Simulation summary

| Compound | Symmetry | System | Functional | Remark | Result | experimental value |
|---|---|---|---|---|---|---|
| CuAsSe | P2_1/m | keeping the AgAsSe lattice | HSE06 | - | calculated E_g 0.0 eV | - |
| CoPO | P2_13 | - | r²SCAN | - | calculated direct gap E_g,dir 1.921 eV | - |
| FeV2TeS5 | Cm | - | rVV10 | - | DOS near E_F (about ±0.2 eV) 0.490 states/eV per atom; maximum site-projected spin moment 2.209 μB | - |
| Ti2Pd2GaSb | Ama2 | external pressure of 10 GPa | r²SCAN | - | calculated E_g 0.7 eV | - |
| Ga5Al3Se7S | P3m1 | at 0.5 GPa | HSE06+D3 | - | calculated E_g 1.8 eV | - |
| layered LiCrO2 | R-3m | - | PBEsol+U | not the ground state | effective mass of electrons 1.41 m_0 | - |
| BaIrSiO6 | P312 | [0001], [11-20] shear strain component = +2.25% | PET-OMat-S (machine-learned potential) | - | strain energy E_s 0.675 meV atom⁻¹; τ 0.679 GPa | - |
| Ag3Pd5 | Cm | - | EAM (force field) | - | energy relative to the Imm2 ordering -3.431 meV atom⁻¹ | - |
| KNa4Cl5 | Immm | - | AM05 | - | volume 25 Å³/atom | - |
| Fe3Zn | R-3m | treated as non-magnetic | PBEsol | - | volume 11 Å³/atom | - |
| Hf3ZrFe4 | I4/mmm | I4/mmm site ordering, fraction of unlike pairs = 50% | PBEsol | - | DOS near E_F (about ±0.4 eV) 0.616 states/eV per atom; energy relative to the P4/mmm ordering 0.664 meV atom⁻¹ | - |
| VSi | P213 | - | OFR2 | - | DOS near E_F (about ±0.2 eV) 0.475 states/eV per atom | - |
| In3Ga4Sb4As3 | R3m | (0001) in-plane biaxial strain of +3.6% | MACE-MPA-0 (machine-learned potential) | - | volume 31 Å³/atom | - |
| Cs2AuSb | Cmcm | - | PBEsol | - | lowest zone-center optical phonon frequency (negative if imaginary) 26.64 cm-1 | - |
| LaFe4Al8 | I4/mmm | -0.75% biaxial strain in the (001) plane | TM | - | DOS near E_F (about ±0.4 eV) 0.567 states/eV per atom; spin polarization near the Fermi level -35.67 %; maximum site-projected spin moment 1.565 μB | - |
| La3Li3Sb4 | I-43d | - | GW (G0W0@HSE06) | - | calculated E_g 0.6 eV | - |
| Pd4S | P-42_1c | - | PBEsol | - | ΔH_f -0.2 eV/atom | formation enthalpy -0.139 eV/atom (298 K) |
| LiCd2GaSe4 | I-42m | - | TASK | - | effective mass of electrons 0.22 m_0 | - |
| TiMo5 | Cmmm | - | PBEsol | - | DOS near E_F (about ±0.2 eV) 0.468 states/eV per atom; Hill shear modulus 111.2 GPa; VRH-averaged elastic modulus E 291.0 GPa; ν_VRH 0.308; longitudinal sound velocity v_l (polycrystalline) 6.474 km/s; polycrystalline shear wave velocity 3.410 km/s | - |
| CrRh6Sn | P4/mmm | - | MS1 | - | volume 14 Å³/atom | - |
| As4Te3S3 | Cm | - | r2SCAN+D3(BJ) | - | calculated direct gap E_g,dir 0.925 eV | - |
| L10 VIr | P4/mmm | - | PBEsol | - | volume 13 Å³/atom | volume 14.00 Å³/atom (diffraction) |
| Ni2RuTaO6 | R3 | - | AM05 | - | DOS near E_F (about ±0.2 eV) 0.635 states/eV per atom; spin polarization near the Fermi level -72.25 %; maximum site-projected spin moment 1.337 μB | - |
| CaOsN3 | Cmcm | - | r²SCAN | doubtful | ΔH_f -0.2 eV/atom | - |
| Tm2PdPtP2 | P-4m2 | - | PBEsol | - | crystallographic density D_x 9.902 g/cm3; mean nearest-neighbour (NN) spacing 2.654 angstrom; cell parameter a 4.366 angstrom; lattice parameter c 6.169 angstrom; average of the 4 shortest interatomic distances from the P site 2.673 angstrom | - |
| Mg4ZnS5 | R3m | ε_[11-20] = +1.5%, uniaxial | LDA | - | hole effective mass m_h* harmonically averaged over directions 0.642 m_0 | - |
| Lu3C2 | P-3m1 | - | optB88-vdW | doubtful: it includes the strain energy of another functional's geometry | ΔH_f -0.5 eV/atom | - |
| Cd2Be3Te5 | I-4m2 | - | SCAN+rVV10 | - | calculated direct gap E_g,dir 2.001 eV | - |
| Ga8As3Sb5 | P3m1 | +0.75% shear strain between [11-20] and [1-100] | PBEsol | - | strain energy E_s 0.159 meV atom⁻¹; τ 0.261 GPa | - |
| ZnAl4As4S | R3m | (0001) in-plane biaxial strain of -1.2% | PBEsol | - | volume 22 Å³/atom | - |
| Ta8Ge | I4/mmm | on the lattice of Ta8In | MS-B86bl | - | DOS near E_F (about ±0.2 eV) 1.010 states/eV per atom | - |
| MnCN2 | P6_3/mmc | - | PBEsol | not the ground state | C44 14.23 GPa; maximum site-projected spin moment 4.218 μB; ν_VRH 0.335 | - |